Simulation summary

## rhombohedral LiMgTiSbO6 (R3)
r2SCAN results
V/N: 10 A^3/atom

## Te-I, non-spin-polarized
r2SCAN+rVV10 results
computed bandgap energy: 0.3 eV
experimental value: Te (P3221): band gap 0.33 eV

## tetragonal cesium lithium copper telluride (Cs8Li5Cu3Te8) (P-4m2), (001) surface
HSE06, as a correction to r2SCAN+rVV10 results
ionisation potential at the HSE06 level: 2.11 eV
E_vac − E_CBM (HSE06, most stable face): 0.01 eV

## trigonal Li2Sr2Mg2SiTe3 (P-3m1)
DD-r2SCANH with spin-orbit coupling results
offset of the lowest direct gap above the band gap computed with DD-r²SCANH: 0.89 eV

## tetragonal thorium osmium phosphide (ThOs2P2) (I4/mmm)
r2SCAN+rVV10 results
volumetric mass density: 13.03 g/cm³
energy relative to competing phases: 101 meV atom⁻¹
atomization energy per atom: 6.94 eV per atom
N(EF): 0.39 per eV per atom

## Na4CaPd15 (P4/mmm)
BEEF-vdW results
volumetric mass density: 8.36 g/cm³
energy relative to competing phases: 89 meV atom⁻¹
N(EF): 1.30 per eV per atom

## Cd3Te2Cl2 (Amm2)
r2SCAN+rVV10 results
ΔHf: -0.8 eV per atom

## orthorhombic BaGeO3
the study of doping limits (r2SCAN, against HSE06's band edges) results
p-type Fermi-level pinning energy above the valence-band maximum: 1.29 eV

## LaScS3 (Pnma)
r2SCAN results
magnetic moment: 0.0 μB per atom

## orthorhombic Ca3Zn4 intermetallic (Immm)
r2SCAN results
ΔHf: -0.3 eV per atom

## tetragonal Ba4NbBi4 intermetallic (P4_2/nmc)
r2SCAN+rVV10 results
ΔHf: -0.8 eV per atom

## monoclinic tantalum carbide (Ta10C9) (C2/m), (100) surface
r2SCAN results
WF: 3.3 eV

## Mg10Sb2Te7 (R-3m)
r2SCAN+rVV10 results
shear modulus G: 24 GPa
elastic modulus: 61 GPa

## trigonal barium tungsten sulfide (Ba2W3S8) (P321)
a learned potential, on slabs that it relaxed and DFT didn't results
⟨γ⟩_Wulff (MLIP-relaxed slabs, not DFT-relaxed): 0.36 J m⁻²
Wulff area fraction of the main facet family from slabs relaxed with a machine-learning potential but not with DFT: 75 %
flatness of the Wulff polyhedron based on surface slabs relaxed only with a machine-learned force field: 5.95
Wulff shape elongation (MLIP-relaxed slabs, no DFT relaxation): 1
Wulff particle sphericity Ψ (surface slabs relaxed by a machine-learning force field, not DFT): 0.58

## YPdGa (Pnma)
r2SCAN results
magnetic moment: 0.0 μB per atom

## cubic TbCu2Tl intermetallic (Fm-3m)
PBEsol results
remark: 4f moments left out
magnetic moment: 0.0 μB per atom